Q: What does PBEsol give for TlSbPBr (R3m)?
A: The lattice parameter a is 3.962 Å, the cell length c is 24.10 Å, the crystallographic density D_x is 6.647 g cm⁻³, the mean distance to the closest neighbouring atom is 2.868 Å and the shortest nearest-neighbor distance is 2.656 Å.

Q: What does PBEsol give for a substitutional Al impurity at the Si site (AlSi) in rhombohedral NbSiC2 (R3m) (14.3% Al doping)?
A: The lattice parameter a is 3.212 Å, the cell length c is 16.46 Å, the average distance from the dopant site to its 4 nearest neighbors is 2.052 Å and the atomic volume change ΔΩ/Ω_0 is 1.030 %.

Task: estimate the PBE+D3(BJ) result for HfGeTe4 (Cmc21).
Answer: lattice parameter a 3.965 Å, cell parameter along the b axis 15.57 Å and cell length c 10.88 Å
Measurements on it find a = 3.979, b = 15.953, c = 10.973 Å (290 K, diffraction, on the paper's own axes).

Q: What does PBEsol give for NaNbSe2 (P63/mmc) (under +1.2% of biaxial strain in the (0001) plane)?
A: The lattice parameter a is 3.559 Å and the cell length c is 14.77 Å.
Experiment gives unstrained NaNbSe2 (P63/mmc) a = 3.476, c = 15.366 Å (diffraction).

Q: What does PBE give for a substitutional Hg impurity at the Al site (HgAl) in cubic Li2PdAl (F-43m) (on 1 of 8 sublattice sites)?
A: The lattice parameter a is 6.140 Å, the average distance from the dopant site to its 8 nearest neighbors is 2.743 Å and the atomic volume change ΔΩ/Ω_0 is 1.899 %.

Task: estimate the r2SCAN result for a substitutional C impurity at the N site (CN) (next to 2 Hf and 4 Zr) in monoclinic HfZrN2 (C2/m) (25% C doping).
Answer: lattice parameter a 10.73 Å, cell parameter along the b axis 3.237 Å, cell length c 5.630 Å, average distance from the dopant site to its 6 nearest neighbors 2.274 Å and atomic volume change ΔΩ/Ω_0 2.167 %

Q: What does LDA give for tetragonal MnFeNi2 (I-4m2)?
A: The lattice parameter a is 3.424 Å and the cell length c is 6.761 Å.

Q: What does r2SCAN+D3(BJ) give for Nb2WMoS8 (Pmm2)?
A: The lattice parameter a is 3.259 Å, the cell parameter along the b axis is 12.18 Å and the cell length c is 5.650 Å.

Q: What does PBEsol give for trigonal Au3AgIn (P3m1)?
A: The lattice parameter a is 4.514 Å and the cell length c is 5.605 Å.

Task: estimate the PBEsol result for Mg3ZnO4 (Pm-3m).
Answer: lattice parameter a 4.228 Å

Task: estimate the r2SCAN result for HfSnGe2O8 (I-4).
Answer: lattice parameter a 4.832 Å, cell length c 10.61 Å, crystallographic density D_x 7.644 g cm⁻³, mean distance to the closest neighbouring atom 1.832 Å and average distance from Ge to its 4 nearest neighbors 1.778 Å

Task: estimate the PBEsol result for rhombohedral RhF3 (R-3c).
Answer: lattice parameter a 4.885 Å, cell length c 13.57 Å, crystallographic density D_x 5.680 g cm⁻³, mean distance to the closest neighbouring atom 1.977 Å and shortest nearest-neighbor distance 1.977 Å
In experiments on it, a = 4.87, c = 13.55 Å.

Task: estimate the PBEsol result for a (110)-oriented slab of PdNi3 (~8 Å thick ({111} of the parent cubic lattice)).
Answer: lattice parameter a 4.336 Å, cell parameter along the b axis 5.139 Å, mean distance to the closest neighbouring atom 2.440 Å and z_max − z_min of the atomic positions 6.417 Å

Task: estimate the PBE result for a 2D sheet of C.
Answer: lattice parameter a 2.468 Å, mean distance to the closest neighbouring atom 1.425 Å, z_max − z_min of the atomic positions 0.000 Å and average distance from C to its 3 nearest neighbors 1.425 Å

Task: estimate the r2SCAN result for trigonal Pb3C2Ge (P3m1).
Answer: lattice parameter a 3.956 Å and cell length c 10.13 Å

Task: estimate the PBEsol result for hexagonal TiAl (P-6m2).
Answer: lattice parameter a 2.845 Å, cell length c 4.621 Å, crystallographic density D_x 3.838 g cm⁻³, mean distance to the closest neighbouring atom 2.835 Å and shortest nearest-neighbor distance 2.835 Å
In the lab, TiAl (P4/mmm) shows a density of 3.91 g/cm³.